TiS3 in No. 11 by GW (G₀W₀@PBE) => calculated band gap 0.96 eV [observed: band gap 1.0 eV]
ordered AlSb0.25As0.75 in No. 215, +3% [001] uniaxial strain by SCAN => calculated band gap 0.96 eV
BiMn in No. 194, biaxially strained by -2.25% in the (11-20) plane, cell otherwise fixed by DFT-LDA => calculated band gap 0.00 eV [observed: unstrained BiMn (low-temperature phase, NiAs type, P63/mmc): band gap 0 eV (metallic, no gap)]
GeHf5N8 in No. 166 by HSE06@PBE => calculated band gap 1.61 eV